First-principles data

| compound | symmetry | case | theory | remark | result | expt. |
|---|---|---|---|---|---|---|
| InGa4PSb4 | R3m | - | PET-OMat-S (machine-learned potential) | without LO-TO splitting | highest-frequency Γ mode without LO–TO splitting 297 cm^-1 | - |
| monoclinic PtPdGeSi | P2_1/m, #11 | under biaxial strain of -0.5% in the (100) plane | optB88-vdW | - | mean atomic volume 16.4 Å³ per atom | - |
| monoclinic Y2GeSiO7 | C2/m, #12 | [100] axis strained uniaxially by -3% | GGA-PBEsol | - | first-shell Ge bond distance (max.) 1.751 Å; strain averaged over the two transverse directions 1.299 % | - |
| rhombohedral KBiO2 | R-3m, #166 | - | PBE+D4 | - | average electron effective mass 0.34 m_e | - |
| cubic ordered SnHf0.5Ti0.5O3 | Fm-3m, #225 | - | r²SCAN | - | average electron effective mass 0.26 m_e | - |
| Li2O | Fm-3m | - | HSE06+D3(BJ) | - | calculated energy gap 6.64 eV | band gap 8.0 eV |
| orthorhombic RbP3C5 | Amm2, #38 | - | GGA-PBEsol | - | ΔE_f 0.71 eV per atom | - |
| L12 Ni3Ge | Pm-3m | on the lattice of Ni3Si | GGA-PBEsol | - | net magnetic moment μ 0.00 μ_B/atom | - |
| monoclinic H2HgSiO4 | Pm, #6 | - | GGA-PBEsol | - | mean distance d_avg of the 14 nearest atoms from the Hg site 2.586 Å | - |
| cubic K2ReBr6 | Fm-3m | - | GGA-PBE | not the ground state | bulk modulus B_0 11 GPa | - |
| rock-salt scandium nitride | Fm-3m, #225 | - | GGA-PBE | - | Voigt–Reuss–Hill shear modulus 156.2 GPa; aggregate Young's modulus Y (VRH) 371.6 GPa; C11 387.4 GPa; C12 105.0 GPa; C44 167.2 GPa; Poisson's ratio (Hill) 0.189 | - |
| orthorhombic ordered Mg0.5Cd0.5SnS2 | Cmmm, #65 | at 6 gigapascals | PW91 | - | near-Fermi-level density of states (DOS, window half-width ≈ 0.2 eV) 0.157 states/eV per atom | - |